Simulation summary

PET-OMat-S (machine-learned potential) run on trigonal BaCu2GeS4 in P3_121, at 2 GPa finished: cell volume per atom = 21.4 Å³ per atom; vs measured: BaCu2GeS4 (P31) at ambient pressure: volume 21.65 Å³/atom (diffraction)
HSE12 run on tetragonal Sc2GaAlN4 in P4/mmm, at 1.5 GPa finished: cell volume per atom = 10.1 Å³ per atom
DFT-HSE06 run on tetragonal Hf2TaIn in P4/mmm finished: cell volume per atom = 21.0 Å³ per atom
DFT-r2SCAN run on trigonal B7AlN8 in P3m1 finished: cell volume per atom = 6.4 Å³ per atom
HISS run on HfTaNbC2 in C2 finished: cell volume per atom = 13.6 Å³ per atom
rVV10 run on monoclinic Ga2Se2S in Cm, -3% (100) biaxial strain finished: cell volume per atom = 22.8 Å³ per atom
DFT-PBEsol run on orthorhombic WTaAl2 in Cmmm finished: cell volume per atom = 15.7 Å³ per atom
DFT-PBEsol run on orthorhombic HfSi2C3 in Pmm2 finished: cell volume per atom = 12.0 Å³ per atom